Formula & Space group & Case & experiment & Method & Remark & Volume [Å³ per atom] \\
\hline
stannite-type copper zinc germanium selenide & - & - & volume = 21.73 Å³/atom (diffraction) & HSE06 & - & 22.1 \\
NbB2 & R-3m & - & - & r2SCAN & - & 10.6 \\
Ag2Hf & P6/mmm, hexagonal & - & - & TM & - & 17.9 \\
CaMg5N4 & C2, monoclinic & - & - & LDA & - & 12.8 \\
FeIr2Mo & I-4m2, tetragonal & - & - & PET-OMat-S (machine-learned potential) & - & 13.7 \\
AcK2LaSe4 & P2/m, monoclinic & - & - & r2SCAN+SOC & - & 33.5 \\
CoSiSn & P21/m, monoclinic & - & - & r2SCAN & - & 15.6 \\
PtSSe & R-3m & - & - & rev-vdW-DF2 & - & 20.4 \\
ordered In0.5Al0.5P0.25Sb0.75 & Pmm2, orthorhombic & - & - & HSE06 & - & 29.5 \\
ordered Ga0.25Al0.75Sb0.25As0.75 & R3m, rhombohedral & uniaxial strain ∥ [1-100]: -2.4% & - & PET-OMAD-S (machine-learned potential) & - & 23.9 \\
Ca2S3Sn & P-3m1, trigonal & - & - & LDA & - & 22.4 \\
In2IBr & P-1 & - & - & optPBE-vdW & doubtful: this method may have relaxed the cell to another structure than the given one & 42.9 \\
CdHg2Se3 & P3m1, trigonal & - & - & TM & - & 29.0 \\
O3Ti & R-3m, rhombohedral & - & - & r2SCAN & - & 14.1 \\
Au2CdSiTe4 & I-42m, tetragonal & - & - & vdW-DF-C09 & - & 30.6 \\
Au2Si & Fm-3m, cubic & - & - & PBEsol & - & 17.5 \\
Hg2Pb3Se2Te3 & R3m, rhombohedral & - & - & PBEsol & - & 28.8 \\
AsRhSe & P213, cubic & pressurized to 10 GPa & - & HSE06 & - & 16.4 \\
NbRuIrCo & Pmmm & at 3 GPa & - & PET-OMat-S (machine-learned potential) & - & 13.9 \\
Hg2S3Se3Zn4 & P3m1, trigonal & - & - & r2SCAN & - & 23.2 \\
Mg2S5SeZn4 & Pmm2, orthorhombic & - & - & MACE-MPA-0 (machine-learned potential) & - & 17.4 \\
ZrTiAs & I4/mmm & at 5 GPa & - & LDA & - & 16.3 \\
AlLu2Pt & Amm2, orthorhombic & - & - & BEEF-vdW & - & 22.6 \\
Al7Co & P2/m, monoclinic & - & - & SCAN & - & 14.7 \\
RbK3Na2As2 & P3m1 & -2% uniaxial strain along [11-20] & - & PET-OMat-S (machine-learned potential) & - & 34.4 \\
N2ScZr2 & Immm, orthorhombic & - & - & r2SCAN & - & 14.5 \\
ordered Sn0.375Si0.125Ge0.5 & Cm, monoclinic & - & - & PBEsol & - & 26.8 \\
InS2Sc & R-3m, rhombohedral & - & - & LDA & - & 21.1 \\
BaIrGe2 & R-3m & - & - & optB86b-vdW+U & - & 23.0 \\
AsCaH & P21/m, monoclinic & - & - & PET-OMat-S (machine-learned potential) & - & 19.2 \\
ferroelectric lithium niobate & R3c, rhombohedral & - & volume = 10.63 Å³/atom (293 K, diffraction) & TM & - & 10.5 \\
CaTe3Y2 & P-3m1, trigonal & - & - & LDA & - & 28.2 \\